First-principles data

| compound | space group | theory | remark | calculated E_gap [eV] | experimental value |
|---|---|---|---|---|---|
| RbPrO2 | R-3m | HSE06 hybrid DFT | 4f levels left out | 4.79 | - |
| HgBeF4 | I4_1/amd | r2SCAN meta-GGA | - | 3.68 | - |
| LiZn6Mo16TcO56 | P1 | r2SCAN meta-GGA | - | 1.46 | - |
| Sc6Zr14CdB38Bi | P3m1 | r2SCAN meta-GGA | - | 0.00 | - |
| Cs3Ca2F7 | I4/mmm | HSE06 hybrid DFT | - | 8.47 | - |
| Ba2Sr4Al3Sb3O18 | P-3m1 | HSE06 hybrid DFT | - | 3.81 | - |
| TaAg3Po4 | P-43m | r2SCAN+rVV10 | - | 1.15 | - |
| Sc(SH)S | P3m1 | r2SCAN meta-GGA | - | 2.43 | - |
| Be2GaAlSbAsTe2 | P21 | G0W0 with spin-orbit coupling | - | 2.10 | - |
| Sc6HfNb5O24 | P-1 | HSE06 hybrid DFT | - | 4.79 | - |
| Bi3SbO8 | P-1 | HSE06 hybrid DFT | - | 2.85 | - |
| Y9RhTe8 | R-3 | HSE06 hybrid DFT | - | 0.00 | - |
| Cs3Sc6O4N4 | P2_1/m | r2SCAN+rVV10 | - | 0.00 | - |
| Ca2CdZnAs2S | R3m | HSE06 hybrid DFT | - | 1.59 | - |
| Ti24Ta2O53 | C2 | r2SCAN+U | - | 1.88 | - |
| RbSiTe2 | I-42m | r2SCAN meta-GGA | - | 2.12 | - |
| La2SiO2N2 | Pnma | r2SCAN meta-GGA | - | 2.89 | - |
| La8Ti7IrNb8O47F | P1 | r2SCANh | - | 2.09 | - |
| Li3SbTe3 | Pna21 | HSE06 hybrid DFT | - | 2.09 | - |
| ordered In0.5Al0.5Cl2 | P2_12_12_1 | DD-RSH-CAM with spin-orbit coupling | - | 6.38 | - |
| TiV2O7 | Pa-3 | HSE06 hybrid DFT | - | 3.43 | - |
| GaSiSe | P6_3mc | HSE06 hybrid DFT | - | 1.57 | - |
| Ba2ThSb2O | Immm | HSE06 hybrid DFT | - | 0.00 | - |
| SrCuScS3 | Cmcm | DD-r2SCANH with spin-orbit coupling | - | 2.09 | band gap = 2.24 eV (powder, diffuse reflectance) |